Relaxed structures from a DFT study of N on Se's site in PbSe (Fm-3m)

They can include metastable forms and reference structures, such as a clean host or a free molecule. Learned potentials proposed many of the starting structures, and made any amorphous part.

A periodic cell (NPb27Se26, charge -1), relaxed in r2SCAN+rVV10:
54
Lattice="9.2109 0 -9.2109 0 9.2109 -9.2109 9.2109 9.2109 0" pbc="T T T"
Pb 12.219 12.263 -18.368
Pb 12.232 9.314 -15.399
Pb 9.268 12.263 -15.411
Pb 14.796 12.306 -15.369
Pb 12.267 14.882 -15.366
Se 9.293 9.214 -15.283
Se 15.422 15.381 -15.29
N 12.504 12.552 -15.124
Pb 12.264 12.306 -12.829
Pb 12.228 6.158 -12.3
Pb 9.169 9.219 -12.323
Pb 15.289 9.217 -12.342
Pb 15.301 15.361 -12.328
Se 9.26 6.169 -12.212
Se 6.205 9.227 -12.22
Se 12.347 9.217 -12.216
Se 9.259 12.307 -12.204
Se 15.41 12.311 -12.226
Se 12.345 15.381 -12.213
Pb 6.095 9.218 -9.252
Pb 12.235 9.203 -9.25
Pb 9.169 12.266 -9.255
Pb 15.255 12.274 -9.279
Pb 12.237 15.3 -9.253
Pb 9.174 6.126 -9.245
Pb 15.295 6.127 -9.249
Se 6.213 6.168 -9.165
Se 12.351 6.16 -9.15
Se 15.423 9.227 -9.153
Se 6.224 12.307 -9.167
Se 9.274 3.085 -9.148
Se 3.142 9.212 -9.132
Se 9.285 9.215 -9.139
Se 12.347 12.29 -9.099
Se 9.277 15.368 -9.147
Pb 6.118 6.155 -6.19
Pb 9.17 9.202 -6.186
Pb 15.275 9.19 -6.191
Pb 12.25 12.245 -6.174
Pb 9.165 15.301 -6.182
Se 6.369 3.087 -6.106
Se 9.277 6.164 -6.074
Se 3.14 6.363 -6.072
Se 6.211 9.219 -6.079
Se 12.359 9.281 -6.065
Se 9.324 12.292 -6.079
Pb 9.142 12.277 -3.162
Pb 6.099 3.071 -3.11
Pb 9.171 6.128 -3.124
Pb 12.23 9.191 -3.144
Se 6.2 6.172 -3.012
Se 9.273 9.228 -3.006
Se 3.108 3.087 -2.848
Pb 9.16 9.201 -0.05

A periodic cell (NPb27Se26, charge +1), relaxed in r2SCAN+rVV10:
54
Lattice="9.2109 0 -9.2109 0 9.2109 -9.2109 9.2109 9.2109 0" pbc="T T T"
Se 15.648 15.582 -15.721
Se 9.242 9.226 -15.381
Pb 15.467 12.492 -15.297
Pb 12.264 15.362 -15.224
N 14.418 14.621 -14.67
Pb 15.108 15.197 -12.441
Se 9.159 6.053 -12.335
Pb 9.087 9.099 -12.336
Se 6.082 9.198 -12.325
Se 9.173 12.21 -12.289
Pb 18.318 12.202 -12.255
Pb 12.169 6.096 -12.197
Se 12.236 9.146 -12.244
Pb 6.138 12.208 -12.236
Se 15.289 12.184 -12.249
Pb 12.19 18.298 -12.218
Pb 12.205 12.162 -12.087
Se 12.143 15.257 -12.148
Pb 9.091 6.093 -9.262
Pb 6.076 9.15 -9.264
Pb 15.334 12.244 -9.255
Se 9.192 15.297 -9.254
Se 9.164 3.019 -9.246
Se 6.111 6.106 -9.246
Se 3.04 9.131 -9.174
Pb 12.22 9.056 -9.215
Se 9.186 9.184 -9.234
Se 15.317 9.215 -9.232
Pb 9.087 12.234 -9.248
Se 12.238 12.184 -9.206
Se 6.055 12.252 -9.21
Pb 12.193 15.303 -9.201
Se 12.278 6.03 -9.124
Pb 6.125 0.105 -6.176
Pb 9.123 3.061 -6.163
Se 6.261 3.153 -6.151
Pb 6.189 6.237 -6.223
Se 9.141 6.153 -6.188
Pb 9.104 9.152 -6.19
Se 6.104 9.367 -6.157
Se 9.332 12.259 -6.154
Pb 0.144 6.086 -6.148
Se 3.15 6.124 -6.059
Pb 3.055 8.988 -6.135
Se 12.325 9.128 -6.095
Pb 12.258 12.164 -6.072
Se 6.072 6.093 -3.208
Pb 9.07 6.084 -3.107
Pb 6.069 9.129 -3.123
Se 9.183 9.162 -3.102
Se 3.016 2.997 -2.975
Pb 6.04 6.085 -0.224
Pb 2.996 2.984 -0.079
Pb 9.1 9.119 -0.041

A periodic cell (NPb27Se26, charge +3), relaxed in r2SCAN+rVV10:
54
Lattice="9.2109 0 -9.2109 0 9.2109 -9.2109 9.2109 9.2109 0" pbc="T T T"
Pb 9.209 9.172 -18.367
Se 15.391 15.366 -15.639
Se 9.121 9.156 -15.373
N 14.024 14.199 -15.427
Se 9.137 6.084 -12.264
Se 6.095 9.197 -12.292
Se 12.256 9.164 -12.329
Se 9.184 12.243 -12.294
Se 15.315 12.273 -12.285
Se 12.231 15.31 -12.299
Pb 9.188 3.025 -12.206
Pb 6.143 6.142 -12.226
Pb 12.253 6.152 -12.215
Pb 3.081 9.149 -12.195
Pb 9.235 9.173 -12.208
Pb 15.404 9.235 -12.223
Pb 6.204 12.238 -12.198
Pb 12.292 12.257 -12.15
Pb 9.243 15.328 -12.21
Se 6.091 6.121 -9.336
Se 12.256 12.252 -9.27
Pb 12.232 15.361 -9.267
Se 9.173 3.046 -9.224
Pb 9.191 6.125 -9.178
Se 12.266 6.086 -9.234
Se 3.023 9.168 -9.227
Pb 6.163 9.233 -9.176
Se 9.154 9.173 -9.214
Pb 12.289 9.156 -9.209
Se 15.294 9.174 -9.217
Pb 9.164 12.239 -9.216
Pb 15.378 12.234 -9.241
Se 6.091 12.295 -9.206
Se 9.146 15.308 -9.234
Se 6.2 3.038 -6.162
Se 3.012 6.117 -6.155
Se 12.26 9.093 -6.174
Se 9.253 12.241 -6.155
Pb 6.115 0.069 -6.068
Pb 9.085 2.998 -6.109
Se 8.961 6.107 -6.139
Pb 6.12 6.183 -6.123
Pb 12.024 6.163 -6.141
Pb 3.016 9 -6.104
Se 6.039 9.142 -6.147
Pb 9.176 9.164 -6.08
Pb 6.182 12.22 -6.08
Pb 12.207 12.159 -6.109
Pb 0.074 6.053 -6.043
Se 6.066 6.116 -3.166
Se 9.178 9.166 -3.102
Se 3.032 3.034 -3.023
Pb 6.152 6.148 -0.161
Pb 3.073 3.043 -0.124

A periodic cell (NPb27Se26, charge +3, atomic moments summing to 1.4 μB), relaxed in r2SCAN+rVV10 with forces of up to 0.23 eV/Å left:
54
Lattice="9.2109 0 -9.2109 0 9.2109 -9.2109 9.2109 9.2109 0" pbc="T T T"
Pb 18.394 18.373 -18.394
Se 15.433 15.417 -15.511
Se 9.112 9.163 -15.377
N 14.122 14.224 -15.211
Se 9.175 6.086 -12.296
Se 6.092 9.2 -12.321
Se 12.245 9.175 -12.334
Se 9.19 12.243 -12.312
Se 15.315 12.259 -12.309
Se 12.241 15.307 -12.336
Pb 9.177 3.028 -12.203
Pb 6.145 6.133 -12.169
Pb 12.259 6.159 -12.204
Pb 3.07 9.144 -12.201
Pb 9.214 9.163 -12.232
Pb 15.378 9.197 -12.221
Pb 6.205 12.239 -12.193
Pb 9.215 15.337 -12.218
Pb 12.29 12.246 -12.137
Se 6.072 6.11 -9.274
Pb 15.373 12.237 -9.258
Se 12.234 12.254 -9.253
Pb 12.238 15.358 -9.265
Se 9.153 3.039 -9.222
Pb 9.173 6.124 -9.212
Se 12.239 6.095 -9.222
Pb 12.268 9.148 -9.238
Se 3.001 9.181 -9.223
Pb 6.143 9.185 -9.202
Se 9.139 9.182 -9.223
Se 15.27 9.192 -9.222
Pb 9.152 12.237 -9.247
Se 6.064 12.273 -9.186
Se 9.148 15.303 -9.219
Se 6.165 3.076 -6.158
Se 3.053 6.098 -6.189
Se 12.241 9.102 -6.171
Se 6.034 9.172 -6.165
Se 9.22 12.252 -6.16
Pb 6.112 0.12 -6.084
Pb 9.06 3 -6.122
Pb 0.139 6.07 -6.075
Se 9.059 6.1 -6.149
Pb 6.142 6.175 -6.125
Pb 12.027 6.213 -6.122
Pb 3.025 8.981 -6.113
Pb 9.162 9.146 -6.104
Pb 6.264 12.129 -6.103
Pb 12.222 12.173 -6.113
Se 6.095 6.099 -3.142
Se 9.178 9.179 -3.111
Se 3.034 3.039 -3.047
Pb 6.137 6.13 -0.169
Pb 3.044 3.032 -0.147

A periodic cell (NPb27Se26, atomic moments summing to 0.4 μB), relaxed in r2SCAN+rVV10:
54
Lattice="9.2109 0 -9.2109 0 9.2109 -9.2109 9.2109 9.2109 0" pbc="T T T"
Se 15.661 15.604 -15.722
Se 9.24 9.211 -15.384
Pb 15.335 12.472 -15.281
Pb 12.268 15.207 -15.209
N 14.465 14.649 -14.635
Pb 15.124 15.205 -12.417
Se 9.163 6.07 -12.335
Pb 9.092 9.115 -12.35
Se 6.088 9.173 -12.308
Pb 6.107 12.205 -12.264
Se 9.183 12.212 -12.29
Pb 12.173 6.086 -12.213
Se 12.239 9.147 -12.234
Pb 12.221 12.178 -12.216
Se 15.316 12.173 -12.224
Pb 12.193 18.321 -12.247
Se 12.151 15.297 -12.142
Se 9.154 3.02 -9.251
Pb 9.086 6.098 -9.269
Pb 6.069 9.155 -9.253
Pb 9.075 12.232 -9.279
Se 9.198 15.302 -9.256
Pb 12.175 2.998 -9.177
Se 6.116 6.116 -9.228
Se 3.044 9.124 -9.163
Pb 12.214 9.076 -9.205
Se 9.191 9.174 -9.233
Se 15.324 9.215 -9.222
Se 6.063 12.246 -9.227
Se 12.224 12.185 -9.221
Pb 15.3 12.248 -9.226
Pb 12.198 15.292 -9.195
Se 12.272 6.055 -9.11
Pb 6.1 0.109 -6.163
Pb 9.243 3.058 -6.218
Pb 0.146 6.09 -6.158
Pb 6.168 6.211 -6.217
Se 9.13 6.159 -6.193
Pb 3.03 9.101 -6.155
Pb 9.107 9.161 -6.199
Se 9.293 12.268 -6.151
Se 6.29 3.14 -6.133
Se 3.139 6.181 -6.051
Se 12.316 9.048 -6.081
Se 6.117 9.3 -6.138
Pb 12.272 12.163 -6.099
Se 6.076 6.09 -3.187
Pb 9.077 6.077 -3.123
Pb 6.066 9.129 -3.132
Se 9.184 9.163 -3.098
Pb 9.127 12.21 -3.093
Se 3.032 3.005 -2.956
Pb 6.04 6.074 -0.208
Pb 9.1 9.125 -0.053

A periodic cell (NPb27Se26, charge +2, atomic moments summing to 0.7 μB), relaxed in r2SCAN+rVV10 with forces of up to 0.20 eV/Å left:
54
Lattice="9.2109 0 -9.2109 0 9.2109 -9.2109 9.2109 9.2109 0" pbc="T T T"
Se 15.636 15.594 -15.708
Se 9.239 9.214 -15.365
Pb 15.479 12.411 -15.32
N 14.418 14.662 -14.682
Pb 15.12 15.232 -12.392
Se 9.188 6.063 -12.334
Pb 9.098 9.119 -12.328
Se 6.097 9.173 -12.32
Se 9.182 12.222 -12.294
Se 15.297 12.199 -12.275
Pb 12.176 6.106 -12.2
Se 12.253 9.145 -12.245
Pb 6.152 12.191 -12.239
Pb 18.329 12.201 -12.237
Se 12.18 15.273 -12.189
Pb 12.192 18.32 -12.219
Pb 12.211 12.162 -12.092
Se 6.082 6.11 -9.251
Pb 9.081 6.097 -9.263
Pb 6.067 9.142 -9.275
Pb 9.089 12.231 -9.255
Pb 15.335 12.232 -9.258
Se 9.161 3.029 -9.232
Se 3.029 9.136 -9.163
Pb 12.199 9.084 -9.241
Se 9.175 9.178 -9.217
Se 15.301 9.211 -9.222
Se 12.228 12.198 -9.206
Se 6.049 12.252 -9.21
Se 9.166 15.3 -9.217
Pb 12.183 15.302 -9.218
Se 12.266 6.051 -9.125
Pb 6.125 0.14 -6.181
Pb 9.105 3.043 -6.156
Se 9.194 6.149 -6.155
Pb 6.184 6.228 -6.231
Pb 9.088 9.164 -6.196
Se 9.312 12.271 -6.15
Se 6.239 3.176 -6.15
Pb 0.182 6.09 -6.122
Se 3.152 6.072 -6.077
Pb 12.21 6.165 -6.051
Pb 3.038 8.96 -6.149
Se 12.329 9.056 -6.082
Se 6.09 9.354 -6.15
Pb 12.252 12.155 -6.083
Se 6.105 6.073 -3.202
Pb 9.094 6.092 -3.077
Pb 6.073 9.144 -3.117
Se 9.203 9.168 -3.094
Se 3.026 3.014 -2.987
Pb 6.041 6.057 -0.24
Pb 2.99 2.974 -0.09
Pb 9.084 9.123 -0.047

A periodic cell (NPb27Se26, charge -1), relaxed in r2SCAN+rVV10:
54
Lattice="9.2109 0 -9.2109 0 9.2109 -9.2109 9.2109 9.2109 0" pbc="T T T"
Pb 12.234 9.765 -15.402
Pb 14.904 12.261 -15.376
Pb 12.246 14.706 -15.39
Se 9.293 9.238 -15.292
Se 15.398 15.375 -15.299
N 12.546 12.27 -15.091
Pb 12.262 12.262 -12.734
Pb 9.166 9.209 -12.356
Pb 15.289 15.362 -12.348
Se 9.27 6.163 -12.221
Se 6.208 9.224 -12.225
Se 12.346 9.22 -12.228
Se 9.27 12.297 -12.221
Se 15.418 12.298 -12.225
Se 12.347 15.376 -12.245
Pb 9.171 6.125 -9.258
Pb 15.277 6.13 -9.261
Pb 6.067 9.206 -9.26
Pb 9.145 12.271 -9.284
Pb 15.255 12.275 -9.288
Pb 12.219 15.327 -9.253
Se 9.284 3.082 -9.151
Se 6.212 6.159 -9.162
Se 9.277 9.222 -9.155
Pb 12.219 9.213 -9.243
Se 15.427 9.225 -9.165
Se 6.218 12.295 -9.165
Se 9.277 15.367 -9.158
Se 12.347 6.153 -9.126
Se 3.139 9.238 -9.14
Se 12.341 12.299 -9.14
Pb 9.121 3.063 -6.207
Pb 6.037 6.159 -6.204
Pb 9.183 9.214 -6.207
Pb 15.246 9.196 -6.208
Pb 12.201 12.307 -6.227
Pb 9.175 15.324 -6.21
Se 6.265 3.085 -6.102
Se 9.309 6.157 -6.086
Se 3.132 6.28 -6.094
Se 6.204 9.22 -6.086
Se 12.342 9.258 -6.093
Se 9.293 12.298 -6.088
Pb 9.171 6.131 -3.153
Pb 3.017 6.162 -3.184
Pb 12.22 9.193 -3.181
Pb 9.141 12.276 -3.168
Pb 6.096 3.07 -3.122
Pb 6.08 9.196 -3.136
Se 3.123 3.086 -2.955
Se 6.21 6.161 -3.015
Se 9.269 9.223 -3.005
Pb 3.014 3.059 -0.097
Pb 9.169 9.205 -0.045

A periodic cell (NPb27Se26, charge -1), relaxed in r2SCAN+rVV10:
54
Lattice="9.2109 0 -9.2109 0 9.2109 -9.2109 9.2109 9.2109 0" pbc="T T T"
Pb 15.39 15.36 -18.353
Pb 9.268 9.217 -18.35
Pb 12.286 12.3 -17.904
N 12.028 12.188 -15.573
Se 9.144 9.194 -15.397
Se 15.275 15.344 -15.409
Pb 9.296 6.176 -15.288
Pb 6.18 9.255 -15.291
Pb 12.29 9.803 -15.322
Pb 9.703 12.302 -15.322
Pb 15.362 12.312 -15.281
Pb 12.334 15.039 -15.28
Se 9.138 6.138 -12.316
Se 6.065 9.203 -12.335
Se 12.214 9.199 -12.342
Se 9.127 12.272 -12.314
Pb 12.339 12.314 -12.286
Se 15.277 12.277 -12.336
Se 12.209 15.346 -12.34
Pb 9.298 3.08 -12.202
Pb 6.181 6.16 -12.228
Pb 12.331 6.154 -12.242
Pb 9.27 9.244 -12.236
Pb 15.39 9.24 -12.232
Pb 3.118 9.256 -12.227
Pb 6.191 12.296 -12.219
Pb 9.263 15.356 -12.232
Se 12.235 12.281 -9.394
Se 9.147 3.065 -9.258
Se 6.084 6.135 -9.267
Se 12.215 6.144 -9.265
Se 3.009 9.196 -9.254
Se 9.147 9.199 -9.263
Se 15.29 9.195 -9.264
Se 6.087 12.276 -9.274
Se 9.139 15.345 -9.265
Pb 9.249 12.294 -9.171
Pb 6.206 3.079 -9.112
Pb 3.119 6.175 -9.113
Pb 9.271 6.163 -9.133
Pb 6.175 9.242 -9.135
Pb 12.329 9.201 -9.128
Se 6.033 3.056 -6.189
Se 3 6.06 -6.197
Se 9.137 6.135 -6.188
Se 12.219 8.968 -6.187
Se 6.061 9.202 -6.188
Se 9.028 12.272 -6.174
Pb 3.119 3.077 -6.083
Pb 6.168 6.153 -6.076
Pb 9.284 9.19 -6.079
Se 3.014 3.058 -3.162
Se 6.067 6.143 -3.12
Se 9.142 9.191 -3.106

A periodic cell (NPb64Se63, charge -1), relaxed in r2SCAN+rVV10:
128
Lattice="-12.2813 0 12.2813 0 12.2813 12.2813 -12.2813 12.2813 0" pbc="T T T"
Pb -0.001 0.001 0.001
Pb -6.136 6.146 0.009
Pb -6.146 3.087 3.073
Se -2.894 3.08 3.084
Pb -9.198 6.146 3.084
Se -6.126 6.158 3.083
Pb -12.287 9.216 3.078
Se -9.195 9.389 3.084
Pb -15.351 12.28 3.072
Se -12.265 12.295 3.086
Pb -6.14 0.018 6.14
Pb -9.206 3.089 6.136
Pb -3.046 3.082 6.123
Pb -12.27 6.148 6.144
Pb -6.141 6.146 6.136
Pb -9.203 9.247 6.136
Se -6.129 9.226 6.148
Se -9.2 12.282 6.139
Se -12.283 15.363 6.141
Se -6.124 3.085 6.155
Se -9.197 6.157 6.156
Se -3.059 6.152 6.151
Se -12.273 9.228 6.155
Se -15.339 12.291 6.15
Pb -12.275 12.297 6.152
Pb -6.155 3.081 9.233
Pb -9.204 6.139 9.238
Se -6.13 6.149 9.218
Pb -3.07 6.138 9.21
Se -12.275 6.154 9.226
Se -15.341 9.221 9.22
Pb -12.272 9.221 9.218
Se -9.203 9.229 9.231
Pb -6.147 9.217 9.208
Se -3.058 9.22 9.22
Pb -21.489 12.281 9.211
Se -18.411 12.291 9.223
Pb -15.349 12.295 9.211
Se -12.271 12.293 9.223
Pb -9.208 12.316 9.195
Se -6.134 12.292 9.22
Se -15.332 15.359 9.228
Pb -12.264 15.363 9.187
Se -9.2 15.364 9.238
Pb -6.192 15.362 9.174
Se -12.272 18.433 9.225
Pb -9.208 18.388 9.184
Se -9.196 3.081 9.388
Pb -9.209 15.36 12.228
Se -12.268 3.084 12.295
Se -9.199 6.139 12.281
Pb -6.139 6.141 12.282
Se -15.336 6.154 12.286
Pb -12.273 6.155 12.29
Pb -21.485 9.217 12.276
Se -18.407 9.226 12.289
Pb -15.345 9.22 12.289
Se -12.269 9.219 12.293
Pb -9.204 9.198 12.311
Se -6.128 9.223 12.291
Se -21.477 12.295 12.297
Pb -18.41 12.296 12.284
Se -15.34 12.293 12.289
Pb -12.269 12.295 12.294
Se -9.197 12.289 12.293
Pb -6.14 12.297 12.287
Se -3.059 12.288 12.287
Se -18.421 15.362 12.278
Pb -15.375 15.362 12.297
Se -12.269 15.364 12.294
Se -6.115 15.364 12.302
Se -15.339 18.432 12.289
Pb -12.267 18.426 12.296
Se -9.195 18.444 12.307
Pb -15.349 21.495 12.288
Se -12.272 21.501 12.29
Pb -21.51 15.349 12.392
Pb -21.504 12.405 15.342
Pb -24.45 15.348 15.335
Pb -15.325 6.137 15.356
Se -12.28 6.138 15.364
Pb -18.427 9.247 15.356
Se -15.331 9.228 15.357
Pb -12.254 9.197 15.359
Se -9.193 9.236 15.367
Pb -6.181 9.188 15.354
Pb -9.204 12.236 15.358
Se -18.423 12.281 15.359
Pb -15.369 12.314 15.354
Se -12.269 12.29 15.365
Se -6.119 12.304 15.361
Pb -18.944 15.371 15.357
Se -15.327 15.364 15.36
Pb -12.336 15.36 15.354
Se -9.139 15.422 15.424
Pb -21.486 17.924 15.359
Se -18.403 18.442 15.361
Pb -15.378 18.387 15.352
Se -12.256 18.442 15.367
Se -15.338 21.503 15.358
N -21.286 15.574 15.561
Pb -21.488 15.372 17.904
Pb -15.35 9.217 18.412
Se -12.27 9.224 18.434
Pb -9.207 9.19 18.383
Pb -18.425 12.293 18.415
Se -15.34 12.291 18.429
Pb -12.272 12.299 18.422
Se -9.2 12.307 18.442
Se -18.404 15.365 18.439
Pb -15.386 15.361 18.368
Se -12.257 15.366 18.448
Pb -24.558 18.425 18.424
Se -21.481 18.443 18.44
Pb -18.423 18.432 18.419
Se -15.342 18.431 18.43
Se -18.412 21.505 18.429
Pb -15.354 21.497 18.414
Pb -15.356 12.293 21.486
Se -12.275 12.288 21.505
Se -15.338 15.361 21.504
Pb -12.292 15.361 21.485
Se -18.412 18.43 21.502
Pb -15.354 18.423 21.488
Pb -24.552 21.496 21.495
Se -21.484 21.504 21.504
Pb -18.427 21.497 21.487
Pb -15.359 15.36 24.551

A periodic cell (NPb64Se63, charge -1), relaxed in r2SCAN+rVV10:
128
Lattice="-12.2813 0 12.2813 0 12.2813 12.2813 -12.2813 12.2813 0" pbc="T T T"
Pb -6.11 6.149 0.042
Pb -6.16 3.079 3.104
Se -2.918 3.083 3.117
Pb -9.179 6.224 3.099
Se -6.095 6.151 3.114
Pb -12.218 9.241 3.107
Pb -6.159 9.25 3.108
Se -9.168 9.273 3.111
Pb -15.315 12.273 3.108
Se -12.237 12.307 3.112
Pb -12.287 15.358 3.092
Pb -9.174 3.078 6.118
Pb -9.169 9.251 6.12
Se -6.09 3.077 6.187
Pb -12.238 6.149 6.169
Pb -6.108 6.145 6.17
Se -3.026 6.147 6.185
Se -9.165 6.152 6.184
Pb -15.316 9.213 6.165
Se -12.236 9.219 6.181
Se -6.093 9.217 6.183
Pb -18.391 12.289 6.169
Se -15.305 12.288 6.186
Pb -12.24 12.291 6.17
Se -9.162 12.287 6.151
Pb -6.104 12.281 6.175
Pb -15.303 15.36 6.173
Se -12.245 15.357 6.17
Pb -12.268 3.077 9.231
Pb -15.318 6.15 9.242
Pb -18.392 9.213 9.242
Pb -12.229 9.222 9.243
Pb -6.111 9.217 9.245
Pb -21.451 12.271 9.245
Pb -15.312 12.286 9.248
Pb -9.171 12.318 9.209
Pb -12.225 15.358 9.216
Pb -6.147 15.358 9.227
Pb -15.313 18.431 9.246
Se -12.238 6.15 9.255
Se -6.093 6.146 9.253
Pb -9.17 6.166 9.252
Se -15.303 9.216 9.253
Se -9.163 9.226 9.254
Se -3.021 9.217 9.254
Se -18.374 12.288 9.255
Se -12.233 12.292 9.25
Se -6.098 12.288 9.256
Pb -18.386 15.359 9.256
Se -15.298 15.361 9.262
Se -9.162 15.358 9.263
Se -12.235 18.426 9.251
Se -9.162 3.08 9.36
Pb -15.329 3.077 12.292
Se -12.241 3.078 12.318
Se -9.164 6.134 12.325
Se -15.306 6.15 12.322
Pb -12.239 6.15 12.321
Pb -21.45 9.24 12.341
Se -18.376 9.221 12.322
Pb -15.316 9.223 12.329
Se -12.236 9.216 12.321
Pb -9.171 9.197 12.341
Se -6.096 9.216 12.322
Pb -24.524 12.285 12.317
Se -21.447 12.307 12.322
Pb -18.39 12.291 12.321
Se -15.309 12.293 12.327
Pb -12.237 12.291 12.323
Se -9.169 12.277 12.316
Pb -6.113 12.288 12.326
Se -3.025 12.287 12.323
Pb -21.467 15.358 12.272
Se -18.388 15.357 12.314
Pb -15.344 15.359 12.335
Se -12.245 15.36 12.314
Pb -9.186 15.362 12.266
Se -6.088 15.359 12.336
Pb -18.391 18.423 12.318
Se -15.309 18.427 12.325
Pb -12.236 18.428 12.324
Se -9.167 18.444 12.317
Pb -15.317 21.498 12.33
Se -12.236 21.502 12.32
Se -12.234 6.133 15.394
Pb -15.309 6.167 15.389
Se -15.305 9.226 15.394
Pb -12.219 9.198 15.387
Se -9.167 9.181 15.39
Pb -9.182 12.222 15.379
Se -18.409 12.286 15.401
Pb -15.352 12.319 15.389
Se -12.244 12.279 15.391
Se -6.093 12.285 15.395
Pb -21.462 12.917 15.38
Pb -18.779 15.354 15.42
Se -15.299 15.359 15.397
Pb -12.295 15.363 15.374
Se -9.127 15.37 15.434
Pb -21.457 17.776 15.384
Se -18.406 18.429 15.394
Pb -15.35 18.399 15.389
Se -12.242 18.447 15.393
Pb -18.443 21.466 15.387
Se -15.304 21.5 15.393
N -21.172 15.362 15.671
Pb -21.422 15.355 18.064
Pb -15.313 9.218 18.447
Pb -12.233 12.287 18.447
Pb -15.333 15.358 18.412
Se -21.447 18.429 18.437
Pb -21.453 21.466 18.397
Se -12.236 9.216 18.462
Se -15.304 12.289 18.464
Se -9.164 12.285 18.467
Se -18.353 15.356 18.489
Se -12.222 15.359 18.471
Pb -24.523 18.424 18.45
Pb -18.387 18.432 18.454
Se -15.307 18.427 18.464
Se -18.376 21.497 18.463
Pb -15.317 12.286 21.524
Se -12.237 12.287 21.535
Se -15.304 15.361 21.535
Pb -21.452 18.399 21.492
Se -18.376 18.427 21.534
Pb -24.51 21.496 21.522
Se -21.445 21.499 21.535

A periodic cell (NPb64Se63, charge -1), relaxed in r2SCAN+rVV10:
128
Lattice="-12.2813 0 12.2813 0 12.2813 12.2813 -12.2813 12.2813 0" pbc="T T T"
Pb -9.247 9.228 0.043
Se -3.129 3.053 3.027
Se -6.18 6.138 3.036
Pb -3.071 6.101 3.049
Pb -12.251 9.229 3.048
Se -9.257 9.242 3.04
Se -12.293 12.267 3.025
Pb -9.239 6.203 3.054
Pb -6.197 9.222 3.054
Se -6.185 3.056 6.107
Pb -3.077 3.059 6.105
Se -9.259 6.139 6.115
Pb -6.181 6.128 6.114
Se -3.115 6.125 6.103
Pb -0.024 6.126 6.111
Se -12.331 9.202 6.106
Pb -9.245 9.224 6.1
Se -6.187 9.197 6.112
Pb -3.099 9.198 6.11
Se -15.397 12.27 6.099
Pb -12.306 12.274 6.109
Se -9.258 12.288 6.102
Pb -6.179 12.264 6.112
Se -12.32 15.34 6.105
Pb -9.24 15.345 6.174
Se -9.268 15.343 9.075
Se -9.268 3.058 9.163
Pb -6.19 3.06 9.216
Se -12.332 6.129 9.173
Pb -9.244 6.103 9.22
Se -6.189 6.126 9.177
Pb -3.104 6.127 9.191
Se -15.407 9.193 9.173
Pb -12.302 9.198 9.19
Se -9.261 9.194 9.176
Pb -6.188 9.199 9.199
Se -3.123 9.193 9.172
Pb -0.02 9.197 9.193
Pb -9.248 12.249 9.181
Se -18.473 12.27 9.178
Pb -15.384 12.264 9.189
Se -12.332 12.27 9.169
Se -6.19 12.268 9.172
Pb -3.103 12.266 9.19
Se -15.415 15.335 9.161
Pb -12.32 15.341 9.174
Pb -6.147 15.339 9.205
Se -12.336 18.409 9.171
Se -12.368 3.06 12.207
Se -15.404 6.127 12.243
Se -18.473 9.201 12.25
Se -12.336 9.198 12.244
Se -6.191 9.196 12.249
Se -15.406 12.268 12.24
Se -9.263 12.266 12.246
Se -3.126 12.267 12.243
Se -12.341 15.339 12.234
Se -6.208 15.339 12.24
Se -15.404 18.407 12.24
Se -9.261 18.41 12.243
Se -12.335 21.478 12.243
Pb -12.317 6.135 12.259
Se -9.262 6.129 12.267
Pb -6.181 6.123 12.267
Pb -15.387 9.196 12.279
Pb -9.246 9.168 12.325
Pb -3.103 9.197 12.277
Se -21.542 12.261 12.278
Pb -18.465 12.273 12.269
Pb -12.311 12.272 12.263
Pb -6.189 12.267 12.268
Pb -0.035 12.261 12.255
Se -18.472 15.34 12.256
Pb -15.401 15.339 12.256
Pb -9.243 15.34 12.323
Pb -3.094 15.338 12.298
Pb -12.308 18.404 12.268
Pb -6.185 18.41 12.269
Pb -21.582 15.339 12.613
N -21.835 15.347 15.018
Se -12.306 6.13 15.309
Se -15.407 9.192 15.319
Pb -12.256 9.168 15.335
Se -9.26 9.161 15.32
Pb -6.195 9.179 15.333
Pb -15.396 12.247 15.327
Pb -9.237 12.199 15.339
Se -18.468 12.284 15.316
Se -12.33 12.267 15.313
Se -6.176 12.257 15.317
Pb -3.066 12.294 15.326
Pb -21.536 12.933 15.316
Pb -24.238 15.343 15.273
Pb -18.406 15.341 15.334
Se -15.502 15.341 15.309
Pb -12.251 15.34 15.328
Se -9.3 15.34 15.277
Pb -6.128 15.341 15.343
Pb -21.545 17.741 15.312
Se -18.469 18.388 15.313
Pb -15.392 18.433 15.328
Se -12.33 18.411 15.312
Se -15.407 21.487 15.317
Se -12.332 9.2 18.39
Pb -9.246 9.178 18.382
Se -15.401 12.268 18.383
Pb -12.306 12.269 18.387
Se -9.258 12.257 18.396
Pb -6.179 12.269 18.396
Se -18.468 15.339 18.389
Pb -15.371 15.339 18.429
Se -12.339 15.34 18.364
Pb -9.233 15.341 18.446
Se -21.54 18.391 18.388
Pb -18.462 18.414 18.395
Se -15.402 18.407 18.386
Pb -12.309 18.412 18.39
Se -18.467 21.477 18.394
Pb -15.378 21.481 18.392
Se -12.33 12.264 21.449
Pb -9.248 12.297 21.506
Se -15.408 15.337 21.451
Pb -12.278 15.337 21.479
Pb -21.529 18.434 21.463
Se -18.469 18.408 21.454
Pb -15.383 18.408 21.473
Se -21.542 21.489 21.455
Pb -18.469 21.483 21.482
